formula; symmetry; system; method; remark; theoretical VBM–CBM gap [eV]; measured
CuMnSb; I4̄m2; +2% (001) biaxial strain; WC; -; 0.00; unstrained CuMnSb (F-43m): band gap 0 eV (a metal, no gap)
AsBiGePb; R3m; -0.75% (101̄0) biaxial strain; LDA; -; 0.00; -
Pb₂Pd; I4/mcm; +3% (001) biaxial strain; LDA; -; 0.00; unstrained Pb2Pd (I4/mcm): band gap 0 eV (a metal, no gap)
I₆Na₂PbSn; P4/mmm; pressurized to 3 GPa; rSCAN; -; 0.00; -
hcp Li; -; shear strain of +5.4% between the [112̄0] and [11̄00] directions; PBEsol; -; 0.00; unstrained Li (bcc, Im-3m): band gap 0 eV (a metal, no gap)
Co3Ni2Si10; C2/m; +1.2% biaxial strain in the (001) plane; PBE; -; 0.00; -
WNiAl3; I4mm; -; rev-vdW-DF2; -; 0.00; -
AsK₃Li₃P; R3m; +1.6% (0001) biaxial strain; GW (G0W0 from PBE); -; 1.69; -
HfTi3O8; Cm; -; PBEsol; -; 1.95; -
Sc₂Se₂Te; R3̄m; -; HSE03; -; 1.62; -
AgNCO; R3m; -; HSE06@PBE; -; 3.25; -
YNbO4; P-4m2; at 3 GPa; HSE06@PBE; -; 3.79; YNbO4 (C2/c) at ambient pressure: optical gap 4.3 eV (luminescence excitation spectrum)
Sn; Fd3̄m; pressurized to 8 GPa; PBEsol; doubtful: the gap is so narrow that the bands may be crossed or inverted; 0.11; Sn (α, Fd-3m) at ambient pressure: band gap 0.0 eV (300 K)
Zn5SeTe4; Imm2; -; PBEsol; -; 1.03; -
chalcopyrite AgInSe₂; -; pressurized to 1.5 GPa; PBE; -; 0.00; AgInSe2 (chalcopyrite, I-42d) at ambient pressure: band gap 1.24 eV
B2 CuTi; -; -; revTPSS; -; 0.00; -
MnZn6; Cmmm; -; AM05; -; 0.00; -
C₂HfSi; P6₃mc; -; GW (G0W0 from PBE); -; 1.44; -
NbO₄V; Cmmm; +2% (010) biaxial strain, out-of-plane dimension fixed; PBE; -; 0.00; -
AlO₄Ta; Pbcn; -2% uniaxial strain parallel to [010]; PBEsol; -; 3.32; -
TaW2SnSe3S5; P3m1; -; vdW-DF-cx; -; 0.00; -
Al₃Mg; Cmmm; -; WC; -; 0.00; -
OSeSn; Cm; -; HSE06@PBE; doubtful: the step to a band edge, which was taken from another method's bands, may not hold here; 0.38; -
In2AlN3; Cmc21; +1% biaxial strain in the (001) plane; PBE+D3(BJ); -; 0.50; -